First-principles data

At the optB86b-vdW level, AsFeNi [P-62m, #189] (uud state) shows a DOS near E_F (about ±0.2 eV) of 0.818 states/eV per atom, a spin polarization P close to the Fermi level of -15.85 %, a maximum site-projected spin moment of 2.084 μB and an energy relative to the FM-initialized state of 15.15 meV per Fe atom.
At the PET-OMat-S (machine-learned potential) level, Cu3Ta [P-6m2, #187] shows an elastic stiffness constant C44 of 44.81 GPa, a Voigt-Reuss-Hill Poisson ratio ν_VRH of 0.422, a longitudinal sound velocity v_l (polycrystalline) of 3.832 km/s, a transverse acoustic velocity v_T in polycrystalline form of 1.411 km/s and a θ_D from the mean sound velocity of 198.4 K.
In the lab, PuRh2 (Fd-3m) shows a volume of 17.49 Å³/atom (diffraction). At the DFT-PBEsol level, PuRh2 [Fd-3m] shows an atomic volume of 17.0 Å3/atom.
According to vdW-DF2, CoP2Ru [P2_1/m, #11] (remark: doubtful: it includes the strain energy of another functional's geometry) has an E_f of -0.24 eV/atom.